{"compound": "orthorhombic hafnium zirconium titanium oxide HfZr₂TiO₈", "space_group": "C222", "system": "under biaxial strain of +1.2% in the (001) plane", "method": "r²SCAN", "calculated direct band gap [eV]": 3.510}
{"compound": "ordered W₀.₅Mo₀.₅Se₂", "system": "isolated sheet, in-plane strain: +4%, biaxial", "method": "GGA-PBE", "calculated direct band gap [eV]": 1.123}
{"compound": "NiAs-type magnesium selenide", "method": "GW (G0W0 from PBE)", "calculated direct band gap [eV]": 3.573, "measured": "MgSe (zinc blende, F-43m): band gap 4.05 eV (300 K)"}
{"compound": "tetragonal ordered Mg₀.₅Zn₀.₅Te", "space_group": "P4̄m2", "system": "under biaxial strain of +2% in the (001) plane", "method": "LDA", "calculated direct band gap [eV]": 1.276}
{"compound": "tetragonal gold tungsten sulfide Au₂WS₄", "space_group": "P4̄2m", "system": "under uniaxial strain of +3% in the [110] direction", "method": "PBE0@PBE", "calculated direct band gap [eV]": 2.387}
{"compound": "MgZn3O4", "space_group": "P3m1", "method": "GGA-PBE", "calculated direct band gap [eV]": 1.173, "measured": "MgZn3O4 (alloy, P63mc): band gap 3.83 eV (film, optical absorption)"}
{"compound": "tetragonal barium calcium zirconium oxide BaCaZr₂O₆", "space_group": "P4/mmm", "system": "at the lattice parameters of SrCaZr₂O₆", "method": "GGA-PBEsol", "calculated direct band gap [eV]": 3.464}
{"compound": "trigonal zinc silicon nitride", "space_group": "P3m1", "system": "+2.25% [112̄0]/[11̄00] shear strain", "method": "GW (G0W0 from PBE)", "calculated direct band gap [eV]": 1.662}
{"compound": "MgSnO2", "space_group": "P4/nmm", "method": "GGA-PBEsol", "calculated direct band gap [eV]": 1.786}
{"compound": "SnSe2", "system": "sheet, on the lattice of SnS2", "method": "PBE0@PBE", "calculated direct band gap [eV]": 2.457}
{"compound": "OsAl2", "space_group": "I4/mmm", "system": "+1.6% biaxial strain in the (001) plane, other dimensions held", "method": "GW (G0W0 from PBE)", "calculated direct band gap [eV]": 1.640}
{"compound": "high quartz (silica)", "system": "under biaxial strain of +1% in the (0001) plane", "method": "HSE06@PBE", "calculated direct band gap [eV]": 7.667, "measured": "unstrained SiO2 (P42/mnm): optical gap 8.75 eV (single crystal, 290 K, optical absorption threshold)"}
{"compound": "cubic PbHfO3", "space_group": "Pm-3m", "method": "LDA", "calculated direct band gap [eV]": 2.351, "measured": "PbHfO3 (perovskite, Pbam): band gap 3.4 eV (optical measurement)"}
{"compound": "tetragonal silver gallium telluride", "space_group": "I4̄2d", "method": "PBE+D3", "calculated direct band gap [eV]": 0.270, "measured": "band gap 1.32 eV (chalcopyrite, direct)"}
{"compound": "tetragonal In₄P₂AsSb", "space_group": "P4̄m2", "system": "under biaxial strain of -1.5% in the (001) plane", "method": "HSE06", "calculated direct band gap [eV]": 0.419}
{"compound": "bismuth(III) selenide", "system": "isolated sheet", "method": "GGA-PBE", "calculated direct band gap [eV]": 1.252}